Calculated properties

Al5 As1 N2 P2 (#160), under uniaxial strain of -1% in the [1$\bar{1}$00] direction; optB88-vdW; theoretical band gap 0.00 eV
Ga2 In1 P1 Sb2 (#156), cell parameters taken from InGa$_{2}$PAs$_{2}$; LDA; theoretical band gap 0.00 eV
O2 Te1 (#43), under uniaxial strain of -1% in the [010] direction; WC; theoretical band gap 3.18 eV; vs experiment: unstrained O2 Te1 (P41212): band gap = 3.58 eV (powder, 295 K, diffuse reflectance)
YAuInGa4 (P4/mmm); HSE03+SOC; theoretical band gap 0.00 eV
Se2 V3 (#139), cell parameters taken from V$_{3}$S$_{2}$; HSE06; theoretical band gap 0.00 eV
WC-type NbN, at 7.5 GPa; r2SCAN+rVV10; theoretical band gap 0.00 eV; vs experiment: NbN (δ, cubic, Fm-3m) at ambient pressure: band gap = 0 eV (a metal, no gap)
Sr3BN3 (P4/mmm), on the lattice of Ca3BN3; r2SCAN0; theoretical band gap 2.29 eV
Cd3 Hg3 S2 Se2 Te2 (#8); MS1; theoretical band gap 0.00 eV
α-Li$_{3}$Sb; r²SCAN (remark: doubtful: the cell isn't fully relaxed); theoretical band gap 0.78 eV; vs experiment: band gap = 1.0 eV (hexagonal, n-type)
Cd3Zn2S4Se (R3m), -1% uniaxial strain along [11-20]; HSE06; theoretical band gap 1.69 eV
Pb1 Si3 (#42), cell parameters taken from SnSi$_{3}$; HSE06 (remark: doubtful); theoretical band gap 0.25 eV
NaLaSnO4 (P4/nmm); evGW0@r2SCAN; theoretical band gap 4.26 eV
ordered Hg$_{0.8}$Cd$_{0.2}$S (#160); HISS; theoretical band gap 1.02 eV
Ca2 Mg1 Ni2 (#71); r²SCAN; theoretical band gap 0.00 eV
ordered Cd$_{0.25}$Zn$_{0.75}$O (#160), cell parameters taken from MgZn$_{3}$O$_{4}$; HSE06; theoretical band gap 1.66 eV; vs experiment: Cd0.25Zn0.75O (alloy, P63mc): band gap = 2.46 eV (film, near-band-edge luminescence)
Al4 Co3 Pt1 (#146); PBEsol+SOC; theoretical band gap 0.00 eV
ordered Ga$_{0.4}$Al$_{0.6}$N (#160); mTASK; theoretical band gap 4.06 eV; vs experiment: Ga0.4Al0.6N (alloy, wurtzite, P63mc): band gap = 4.72 eV (film, 295 K, optical transmission)
Mo1 Se3 Te1 Zr1 (#156), -1% isotropic strain within the (0001) plane; HSE06; theoretical band gap 0.00 eV
Bi2 S1 Sb2 Se1 Te4 (#8), under uniaxial strain of -1% in the [001] direction; r2SCAN+D4; theoretical band gap 0.64 eV
Ba1 C2 Co2 (#139); MS1; theoretical band gap 0.00 eV
As1 Ga2 In4 N5 (#156); r²SCAN; theoretical band gap 0.00 eV
Ge1 Si1 Ti1 (#12), cell parameters taken from MoGeSi; HISS; theoretical band gap 0.00 eV
As1 S2 (#12), cell parameters taken from SbS$_{2}$; LDA; theoretical band gap 0.96 eV
Hg1 Se1 Te3 Zn3 (#25), shear strain of +3.38% between the [100] and [010] directions; HSE06; theoretical band gap 1.19 eV
Ca1 O8 Pd1 V2 (#147), cell parameters taken from BaV$_{2}$PdO$_{8}$; HISS; theoretical band gap 4.11 eV
Nb1 Sb4 (#15); PBEsol+DMFT; theoretical band gap 0.00 eV
Hg1 Mg2 Se8 Zn5 (#156); HSE06; theoretical band gap 1.51 eV
Ga1 In1 Lu3 N5 (#44); PBEsol; theoretical band gap 0.64 eV
Mg2CdZn2S5 (I-4m2), +3% biaxial strain in the (001) plane, other dimensions held; LDA; theoretical band gap 1.77 eV
TaV2S6 (R-3); HSE06; theoretical band gap 0.00 eV
Mg4HgSe2Te3 (Imm2), on the lattice of Mg4MnSe2Te3; HSE06; theoretical band gap 1.99 eV
Cd2 Ge1 (#225); HISS; theoretical band gap 0.00 eV